r2SCAN gives rhombohedral MnIr₂Ga₄ (R3̄m) a modulus of rigidity (G) of 57 GPa and a Young's modulus E of 153 GPa.
r2SCAN predicts that SrNi4CuSi3 (Cmcm) has a modulus of rigidity (G) of 63 GPa and a Young's modulus E of 164 GPa.
r2SCAN predicts that hexagonal Mn₆InSb (P6̄m2) has a modulus of rigidity (G) of 40 GPa and a Young's modulus E of 100 GPa.
r²SCAN+rVV10 gives V5Si4O13F2 (P1) a modulus of rigidity (G) of 31 GPa and a Young's modulus E of 79 GPa.
r²SCAN+U gives monoclinic wolframite-type copper(II) tungstate a modulus of rigidity (G) of 59 GPa and a Young's modulus E of 156 GPa.
r2SCAN gives monoclinic CuZnO₂ (C2/m) a modulus of rigidity (G) of 56 GPa and a Young's modulus E of 151 GPa.
r²SCAN+U predicts that monoclinic vanadium(IV) oxide (VO₂) (P2₁/c) has a modulus of rigidity (G) of 68 GPa and a Young's modulus E of 180 GPa.
r2SCAN gives orthorhombic V₄Co₂AlB₁₂ (Immm) a modulus of rigidity (G) of 218 GPa and a Young's modulus E of 521 GPa.
r2SCAN predicts that orthorhombic Fe₂AlB₂ (Pbam) has a modulus of rigidity (G) of 166 GPa and a Young's modulus E of 407 GPa. As measured, Fe2AlB2 (Cmmm) has a shear modulus of 107.7 GPa (298 K, mechanical resonance) and a Young's modulus of 264.5 GPa (298 K, mechanical resonance).
r²SCAN+rVV10 gives trigonal VPdSb₂ (P3̄m1) a modulus of rigidity (G) of 36 GPa and a Young's modulus E of 97 GPa.
r²SCAN+rVV10 gives Rb2HfTeO6 (Fm-3m) a modulus of rigidity (G) of 124 GPa and a Young's modulus E of 301 GPa.
r²SCAN+U predicts that Al2VO4 (P21/m) has a modulus of rigidity (G) of 113 GPa and a Young's modulus E of 289 GPa.